According to GGA-PBEsol, W3Mo5 (C2/m) (+2.25% shear strain between [001] and [010]) has a near-Fermi-level density of states (DOS, window half-width ≈ 0.2 eV) of 0.527 states/eV per atom, a strain energy per atom of 3.659 meV atom⁻¹ and a shear stress σs of 3.454 GPa.

At the r²SCAN level, TlBPAs (R3m) shows an electronic density of states at the Fermi level N(EF) of 0.112 states/eV per atom.

According to GGA-PBE, rhombohedral La2FeBiO6 (lanthanum iron bismuth oxide) (R-3, rhombohedral) (remark: not the ground state) has a theoretical band gap of 0.16 eV.

At the WC level, cubic Zr-Ir compound ZrIr2 (Fd-3m, cubic) shows a near-Fermi-level density of states (DOS, window half-width ≈ 0.2 eV) of 0.965 states/eV per atom.

Measurements on ClCu3S3Te (R3m) find a = 7.361, c = 10.401 Å (293 K, diffraction). According to GGA-PBE, rhombohedral ClCu3S3Te (R3m, rhombohedral) has a unit cell dimension a of 7.441 Å, a cell parameter along the c axis of 10.32 Å, a mass density of 4.530 g/cm3, a mean distance to the closest neighbouring atom of 2.331 Å, a shortest Cu–neighbor distance in the first coordination shell of 2.288 Å and a longest center-to-vertex distance in the Cu coordination polyhedron of 2.472 Å.

At the LDA level, orthorhombic titanium orthosilicate (TiSiO4) (Cmmm, orthorhombic) shows an average volume per atom of 8.9 Å³ per atom.

At the MACE-MPA-0 (machine-learned potential) level, hexagonal NbRu4MoC6 (niobium ruthenium molybdenum carbide) (P-6m2, hexagonal) (+3% [0001] uniaxial strain) shows an average volume per atom of 10.2 Å³ per atom.

According to r²SCAN, trigonal MgZn2Te3 (magnesium zinc telluride) (P3m1, trigonal) ((11-20) plane strained biaxially by +1.6%) has a unit cell dimension a of 4.432 Å, a cell parameter along the c axis of 22.06 Å, a mass density of 4.827 g/cm3, a mean distance to the closest neighbouring atom of 2.691 Å, a shortest Mg–neighbor distance in the first coordination shell of 2.756 Å and a longest center-to-vertex distance in the Mg coordination polyhedron of 2.837 Å.

At the GGA-PBEsol level, tetragonal protactinium tetrabromide (PaBr4) (I41/amd, tetragonal) shows a maximum local spin moment of 0.922 Bohr magnetons.

According to GGA-PBEsol, orthorhombic ordered Rb0.5Na0.5LiCl3 (Pmm2, orthorhombic) (P = 4.5 GPa) has a mass density of 2.857 g/cm3, a mean distance to the closest neighbouring atom of 2.471 Å, a shortest Rb–neighbor distance in the first coordination shell of 3.266 Å, a longest center-to-vertex distance in the Rb coordination polyhedron of 3.412 Å and a volumetric change of -15.95 %.

At the GGA-PBE level, tetragonal Ru-Fe-Ni compound RuFe2Ni (P4/mmm, tetragonal) (P = 15 GPa) shows an average volume per atom of 11.3 Å³ per atom.

According to MACE-MPA-0 (machine-learned potential), a sheet of PbO (+1% biaxial strain in its plane) has a strain energy per atom of 1.236 meV atom⁻¹ and a mean in-plane 2D stress (positive = tensile) of 0.451 N/m.

According to GGA-PBEsol, PbHgS2 (P3m1) has an electron effective mass m* of 0.17 m_0.

According to PBE+U, rhombohedral ordered MgSn0.5Si0.5O3 (R3, rhombohedral) (with the lattice vectors of Mg2GeSiO6) has a theoretical band gap of 3.90 eV.

According to PBE+D3, Ba2CuTlO5 (P4/mmm) (+2% biaxial strain in the (001) plane) (remark: doubtful) has a near-Fermi-level density of states (DOS, window half-width ≈ 0.2 eV) of 0.622 states/eV per atom.

According to MS2, GeSi5C5Sn (Pm) has a near-Fermi-level density of states (DOS, window half-width ≈ 0.4 eV) of 0.103 states/eV per atom.

According to GGA-PBEsol, Zn3Hg3S3TeSe2 (P31m) (on the lattice of Cd3Hg3S3TeSe2) has a mean distance to the closest neighbouring atom of 2.511 Å and a mean bond length between the Zn site and its 4 nearest neighbours of 2.564 Å.

According to MACE-MPA-0 (machine-learned potential), NiAs-type chromium antimonide (P63/mmc, hexagonal) (P = 15 GPa) has a lowest ω_opt(Γ) (< 0 if imaginary) of 162.9 cm^-1.

When WSeS (P3m1) is measured, the optical gap is 1.9 eV (film, 1 layer, 0 K, photoluminescence). According to GFN1-xTB (tight binding), hexagonal tungsten sulfoselenide (WSeS) (P-6m2, hexagonal) has a theoretical band gap of 0.96 eV.

According to vdW-DF-cx, HfZrSiO6 (P3m1) has a theoretical Eg (direct) of 2.375 eV.

According to rev-vdW-DF2, trigonal hafnium ditelluride (HfTe2) (P-3m1, trigonal) (remark: without LO-TO splitting) has a top zone-centre optical mode of 177 cm^-1.

At the r²SCAN level, an atomically thin sheet of HfSTe3W shows a near-Fermi-level density of states (DOS, window half-width ≈ 0.2 eV) of 0.399 states/eV per atom.

At the PET-MAD-S 1.6 (machine-learned potential) level, YPd3Ge (P4mm) shows a bulk elastic modulus of 116 GPa.

According to GGA-PBE, tetragonal BaHf4O12PbSr2 (I4/mmm, tetragonal) (P = 10 GPa) has a theoretical band gap of 3.64 eV.

At the SevenNet-l3i5 (machine-learned potential) level, monoclinic La2LuScO6 (lanthanum lutetium scandium oxide) (Cm, monoclinic) shows an average volume per atom of 15.8 Å³ per atom.

According to GGA-PBE, YFeCu (Imma) (+2% biaxial strain in the (001) plane, other dimensions held) has a mean distance to the closest neighbouring atom of 2.754 Å, a shortest Y–neighbor distance in the first coordination shell of 3.041 Å and a longest center-to-vertex distance in the Y coordination polyhedron of 3.244 Å.

According to r2SCAN+D3(BJ), orthorhombic TaMo3S8 (tantalum molybdenum sulfide) (Pmm2, orthorhombic) (-0.8% [001] uniaxial strain) has a longest center-to-vertex distance in the Ta coordination polyhedron of 2.437 Å and an average strain perpendicular to the loading direction of 0.155 %.

At the GGA-PBE level, NbFeP (Pnma) shows a heat of formation of -0.89 eV atom⁻¹.

At the GGA-PBEsol level, orthorhombic Sr3Zr2TiO9 (strontium zirconium titanium oxide) (Cmmm, orthorhombic) (+2.25% shear deformation between [010] and [100]) shows a mean distance to the closest neighbouring atom of 2.119 Å, a shortest Ti–neighbor distance in the first coordination shell of 1.913 Å and a longest center-to-vertex distance in the Ti coordination polyhedron of 2.023 Å.

According to GGA-PBE, SrCaRe2Bi4 (P4mm) has a theoretical band gap of 0.00 eV.

At the r²SCAN level, hexagonal RbMg3MnF9 (rubidium magnesium manganese fluoride) (P-6c2, hexagonal) shows a net magnetic moment μ of 0.36 Bohr magnetons per atom.

According to GGA-PBE, Si5C4Ge (I-4) (-1% biaxial strain in the (001) plane) has a strain energy per atom of 2.569 meV atom⁻¹ and a mean in-plane stress (negative in compression) of -3.423 GPa.